Formula  Space group  System  Method  Result  experimental value
MnNiS2  P4/mmm  -  LDA  density 5.642 g/cm³; mean distance to the nearest neighbour 2.350 Å  -
S2 Se6 W1 Zr3  P3m1  -  rVV10  density 5.739 g/cm³; mean distance to the nearest neighbour 2.653 Å; lattice constant a 3.597 Å; lattice constant c 25.71 Å; mean distance from the Zr site to its 6 nearest neighbours 2.692 Å  -
barium bismuth lead sulfide (Ba2BiPbS6)  C2/m  -  PBE  density 5.121 g/cm³; mean distance to the nearest neighbour 2.786 Å; lattice constant a 12.82 Å; lattice constant b 7.282 Å; lattice constant c 7.488 Å; β of the conventional cell 125.0 °  -
CdI2-type ferrous bromide  P-3m1  -  rev-vdW-DF2  density 4.930 g/cm³; mean distance to the nearest neighbour 2.602 Å; lattice constant a 3.674 Å; lattice constant c 6.214 Å; mean distance from the Fe site to its 6 nearest neighbours 2.602 Å  density 4.636 g/cm³ (298 K), a = 3.78 Å
MgGePb2N4  Ama2  -  PBEsol  density 7.707 g/cm³; mean distance to the nearest neighbour 2.015 Å; lattice constant a 7.460 Å; lattice constant b 7.007 Å; lattice constant c 9.356 Å  -
tantalum silicide (TaSi)  Cmmm  -  PBEsol  density 11.28 g/cm³; mean distance to the nearest neighbour 2.580 Å; lattice constant a 3.532 Å; lattice constant b 4.635 Å; lattice constant c 3.760 Å; mean distance from the Ta site to its 12 nearest neighbours 2.826 Å  -
barium strontium zirconium oxide (BaSr2Zr3O9)  P-3m1  -  r2SCAN  density 5.576 g/cm³; mean distance to the nearest neighbour 2.246 Å; lattice constant a 5.897 Å; lattice constant c 7.220 Å; mean distance from the Zr site to its 6 nearest neighbours 2.085 Å  -
ZrGeSi2O8  P3m1  -  PBEsol  density 2.291 g/cm³; mean distance to the nearest neighbour 1.661 Å; lattice constant a 5.576 Å; lattice constant c 9.365 Å; mean distance from the Zr site to its 4 nearest neighbours 1.924 Å  -
Ti2NiSi6  Immm  -  PBEsol  density 3.969 g/cm³; mean distance to the nearest neighbour 2.449 Å; lattice constant a 3.459 Å; lattice constant b 7.264 Å; lattice constant c 10.75 Å; mean distance from the Ti site to its 8 nearest neighbours 2.608 Å  -
indium palladium bismuth antimonide (InPd2BiSb2)  R3m  -  PBE  density 8.813 g/cm³; mean distance to the nearest neighbour 2.824 Å; lattice constant a 4.669 Å; lattice constant c 23.36 Å; mean distance from the Pd site to its first shell of neighbours 2.864 Å  -
zirconium(IV) sulfide  P-3m1  -  PBE+D3(BJ)  density 3.948 g/cm³; mean distance to the nearest neighbour 2.557 Å; lattice constant a 3.633 Å; lattice constant c 5.716 Å; mean distance from the Zr site to its 6 nearest neighbours 2.557 Å  density 3.87 g/cm³ (hexagonal), a = 3.68, c = 5.85 Å (CdI2 type)
1T-palladium ditelluride  -  at 1 GPa  PBEsol  density 8.514 g/cm³; mean distance to the nearest neighbour 2.692 Å; shortest distance from Pd to another atom 2.692 Å  PdTe2 (Cd(OH)2 (C6) type, P-3m1) at ambient pressure: density 8.3 g/cm³ (single crystal, X-ray density)
Sc2SnSiO7  Cm  -  PBE  density 3.956 g/cm³; mean distance to the nearest neighbour 1.836 Å; lattice constant a 6.541 Å; lattice constant b 8.844 Å; lattice constant c 5.178 Å; β of the conventional cell 102.2 °  -
lutetium gallium germanide (LuGaGe)  Imma  -  PBE  density 8.876 g/cm³; mean distance to the nearest neighbour 2.836 Å; lattice constant a 5.249 Å; lattice constant b 5.756 Å; lattice constant c 7.858 Å; mean distance from the Ge site to its 12 nearest neighbours 3.004 Å  -
ordered ReS0.5Se1.5  P-3m1  -  PBE+D3(BJ)  density 9.657 g/cm³; mean distance to the nearest neighbour 2.484 Å; lattice constant a 3.171 Å; lattice constant c 25.33 Å; mean distance from the Re site to its 6 nearest neighbours 2.504 Å  -
Ni-Au-Ag-Sn compound NiAu2AgSn4  P2/m  -  PBEsol  density 10.32 g/cm³; mean distance to the nearest neighbour 2.674 Å; lattice constant a 5.440 Å; lattice constant b 4.162 Å; lattice constant c 7.361 Å; β of the conventional cell 91.11 °  -
YScInN3  P-3m1  P-3m1 order with 33% unlike pairs  PBEsol  density 6.353 g/cm³; mean distance to the nearest neighbour 2.314 Å; lattice constant a 3.322 Å; lattice constant c 15.90 Å  -
Ge2BiGaTe5  P3m1  -  rev-vdW-DF2  density 6.789 g/cm³; mean distance to the nearest neighbour 2.942 Å; lattice constant a 4.225 Å; lattice constant c 16.80 Å; mean distance from the Bi site to its 6 nearest neighbours 3.161 Å  -
B1 N2 Sc1  Pna21  at 5 GPa  r2SCAN  density 3.890 g/cm³; mean distance to the nearest neighbour 1.683 Å; shortest distance from Sc to another atom 2.022 Å  -
In2Ga3AlP6  Cm  -  PBEsol  density 4.135 g/cm³; mean distance to the nearest neighbour 2.382 Å; lattice constant a 20.55 Å; lattice constant b 3.937 Å; lattice constant c 6.469 Å; β of the conventional cell 90.00 °  -
fcc niobium dihydride  -  -  PBEsol  density 6.852 g/cm³; mean distance to the nearest neighbour 1.955 Å; lattice constant a 4.515 Å; mean distance from the Nb site to its 8 nearest neighbours 1.955 Å  a = 4.563 Å (fluorite type)
calcium zirconium lead silicide (CaZrPb2Si2)  Imm2  -  PBE  density 6.481 g/cm³; mean distance to the nearest neighbour 2.850 Å; lattice constant a 3.534 Å; lattice constant b 3.781 Å; lattice constant c 23.09 Å; mean distance from the Pb site to its first shell of neighbours 2.920 Å  -
As1 B2 In2 N3  P-6m2  -  rev-vdW-DF2  density 5.658 g/cm³; mean distance to the nearest neighbour 1.872 Å; lattice constant a 3.548 Å; lattice constant c 9.915 Å; mean distance from the In site to its 3 nearest neighbours 2.099 Å  -
rutile ZnF2  P42/mnm  -  PBEsol  density 4.930 g/cm³; mean distance to the nearest neighbour 2.027 Å; lattice constant a 4.718 Å; lattice constant c 3.128 Å; mean distance from the Zn site to its 6 nearest neighbours 2.036 Å  density 4.95 g/cm³ (298 K), a = 4.703, c = 3.134 Å (296 K)